Experimentally, AlP (F-43m) has a refractive index of 3.03 (near band-gap wavelength). When zincblende AlP (No. 216) is calculated with r2SCAN+D3 (remark: of the electrons alone, at long wavelengths), the refractive index is 2.70 and the birefringence is 0.000.

In experiments on NdScO3 (Pnma), the refractive index is 2.15 (film, ellipsometry at 400 nm). We ran PBE+D3 on NdScO3 (Pnma) (remark: of the electrons alone, at long wavelengths) and found that its refractive index is 2.21 and its birefringence is 0.0609.

Experimentally, BaSnO3 (Pm-3m) has a refractive index of 1.92 (cubic perovskite, single crystal, at 1800 nm). When cubic BaSnO3 (Pm-3m) is calculated with HSEsol (remark: of the electrons alone, at long wavelengths), the refractive index is 2.02 and the birefringence is 0.000.

In experiments on NiO (Fm-3m), the refractive index is 2.38 (298 K, in the visible) and the size of the birefringence is 0.003 (at 590 nm, thin layer, single antiferromagnetic domain below Néel temperature, optic axis [111], approximate). When NiO (Fm-3m) (on the r2SCAN+U structure) is calculated with HSE (remark: on the structure from r²SCAN+U, of the electrons alone, at long wavelengths), the refractive index is 2.26 and the birefringence is 0.000.

Measurements on CdTe (F-43m) find a refractive index of 2.84 (single crystal, infrared). When CdTe is calculated with HSEsol (remark: of the electrons alone, at long wavelengths), the refractive index is 2.68 and the birefringence is 0.000.

Experimentally, YAlO3 (Pnma) has a refractive index of 1.938 (at 589 nm) and a size of the birefringence of 0.017 (single crystal, at 589 nm). When YAlO<sub>3</sub> (No. 62) is calculated with r2SCAN+D3 (remark: of the electrons alone, at long wavelengths), the refractive index is 1.96 and the birefringence is 0.0317.

When orthorhombic TbMnO<sub>3</sub> is calculated with HSE06+D3 (remark: of the electrons alone, at long wavelengths), the refractive index is 2.20 and the birefringence is 0.0788.

As measured, Ca3Al2Si3O12 (Ia-3d) has a refractive index of 1.75 (grossular, single crystal, at 589 nm, natural green gem variety, Merelani mint). When Ca<sub>3</sub>Al<sub>2</sub>Si<sub>3</sub>O<sub>12</sub> (No. 230) is calculated with r2SCANh (remark: of the electrons alone, at long wavelengths), the refractive index is 1.73 and the birefringence is 0.000.

We ran GGA-PBE on K<sub>2</sub>Mo<sub>3</sub>O<sub>10</sub> (No. 15) (remark: of the electrons alone, at long wavelengths) and found that its refractive index is 1.76 and its birefringence is 0.102.

When tetragonal spinel LiZnNbO4 (P4322) (on the r2SCAN+rVV10 structure) is calculated with r²SCAN (remark: of the electrons alone, at long wavelengths), the refractive index is 2.06 and the birefringence is 0.0423.

We ran r²SCAN on Ca<sub>2</sub>Ta<sub>2</sub>O<sub>7</sub> (No. 5) (crystal structure from r2SCAN with D4 dispersion) (remark: of the electrons alone, at long wavelengths) and found that its refractive index is 2.07 and its birefringence is 0.0117.

When BaS (Fm-3m) is measured, the refractive index is 2.155 (B1, rock salt, at 589 nm). We ran r²SCAN on B1 BaS (remark: of the electrons alone, at long wavelengths) and found that its refractive index is 2.09 and its birefringence is 0.000.

When SrWO4 (I41/a) is measured, the refractive index is 1.8807 (scheelite, single crystal, at 632.8 nm, along c, minimum deviation prism). When scheelite SrWO<sub>4</sub> is calculated with r2SCAN+D3 (remark: of the electrons alone, at long wavelengths), the refractive index is 1.84 and the birefringence is 0.00954.

Experimentally, LiAl(PO4)(OH) (P-1) has a refractive index of 1.613 (montebrasite, at 589 nm, least principal value). When LiAl(PO<sub>4</sub>)(OH) (No. 2) is calculated with r2SCAN+D3 (remark: of the electrons alone, at long wavelengths), the refractive index is 1.63 and the birefringence is 0.0289.

As measured, GaAs (F-43m) has a refractive index of 3.3 (298 K). We ran HSEsol on GaAs (remark: of the electrons alone, at long wavelengths) and found that its refractive index is 3.29 and its birefringence is 0.000.

Experimentally, Mg2Si (Fm-3m) has a refractive index of 4 (at 550 nm, approximate value). We ran DFT-LDA on Mg2Si (Fm-3m) (remark: of the electrons alone, at long wavelengths) and found that its refractive index is 3.94 and its birefringence is 0.000.

When BaMnO<sub>3</sub> (No. 186) (after r2SCAN+U structural relaxation) is calculated with r2SCAN+U with independent particles and G0W0's gap, at long wavelengths, the refractive index is 2.13 and the birefringence is 0.222.

In experiments on SrCl2 (Fm-3m), the refractive index is 1.65 (at 589 nm). We ran r2SCAN0 on fluorite-type SrCl<sub>2</sub> (remark: of the electrons alone, at long wavelengths) and found that its refractive index is 1.63 and its birefringence is 0.000.

We ran HSE on CaTa2O6 (Pnma) (on the r2SCAN structure) (remark: on the structure from r²SCAN, of the electrons alone, at long wavelengths) and found that its refractive index is 2.06 and its birefringence is 0.157.

Measurements on Sc2O3 (Ia-3) find a refractive index of 1.994 (at 589 nm). When cubic Sc<sub>2</sub>O<sub>3</sub> (No. 206) is calculated with PBE+D3 (remark: of the electrons alone, at long wavelengths), the refractive index is 2.14 and the birefringence is 0.000.

When AgGaS2 (I-42d) is measured, the refractive index is 2.4 (chalcopyrite, mid-infrared) and the size of the birefringence is 0.054 (ne < no). We ran DFT-LDA on chalcopyrite AgGaS2 (I-42d) (remark: of the electrons alone, at long wavelengths) and found that its refractive index is 2.79 and its birefringence is 0.0329.

We ran PBE+U on CdI2-type CoBr<sub>2</sub> (remark: of the electrons alone, at long wavelengths) and found that its refractive index is 1.95 and its birefringence is 0.438.

In experiments on GaS (P63/mmc), the refractive index is 2.715 (at 633 nm). We ran r²SCAN on beta-GaS (P63/mmc) (on the r2SCAN+D4 structure) (remark: of the electrons alone, at long wavelengths) and found that its refractive index is 2.41 and its birefringence is 0.333.

We ran GGA-PBEsol on LiBa<sub>4</sub>Ta<sub>3</sub>O<sub>12</sub> (No. 186) (remark: of the electrons alone, at long wavelengths) and found that its refractive index is 2.19 and its birefringence is 0.0667.

We ran B3LYP on monoclinic NiWO<sub>4</sub> (remark: of the electrons alone, at long wavelengths) and found that its refractive index is 2.24 and its birefringence is 0.129.

As measured, NaF (Fm-3m) has a refractive index of 1.328 (at 486 nm). When rock-salt NaF (Fm-3m) is calculated with GGA-PBEsol (remark: of the electrons alone, at long wavelengths), the refractive index is 1.38 and the birefringence is 0.000.

When FeBr<sub>2</sub> (No. 164) (structure optimized with r2SCAN+rVV10+U) is calculated with r2SCAN+U+rVV10 with independent particles and r2SCAN+U+rVV10's gap, at 589 nm, the refractive index is 2.16 and the birefringence is 0.130.

Experiment gives KI (Fm-3m) a refractive index of 1.677 (cubic, at 589 nm, 298 K). When KI (No. 225) (structure relaxed with r2SCAN+rVV10) is calculated with r2SCAN+rVV10 with independent particles and r2SCAN+rVV10's gap, at long wavelengths, the refractive index is 1.75 and the birefringence is 0.000.

When (NH<sub>4</sub>)<sub>6</sub>Sb<sub>4</sub>(SO<sub>4</sub>)<sub>3</sub>F<sub>12</sub> (No. 143) is calculated with revPBE (remark: it relaxed far from the starting structure; of the electrons alone, at long wavelengths), the refractive index is 1.47 and the birefringence is 0.0177.

We ran HSE on inverse spinel CuFe<sub>2</sub>O<sub>4</sub> (No. 74) (based on the r2SCAN crystal structure) (remark: on the structure from r²SCAN, of the electrons alone, at long wavelengths) and found that its refractive index is 2.34 and its birefringence is 0.160.

When BaZnP<sub>2</sub>O<sub>7</sub> (No. 2) is calculated with B3LYP (remark: of the electrons alone, at long wavelengths), the refractive index is 1.63 and the birefringence is 0.0520.

Measurements on ZnAl2O4 (Fd-3m) find a refractive index of 1.805 (at 589 nm). We ran BLYP on ZnAl<sub>2</sub>O<sub>4</sub> spinel (remark: of the electrons alone, at long wavelengths) and found that its refractive index is 1.85 and its birefringence is 0.000.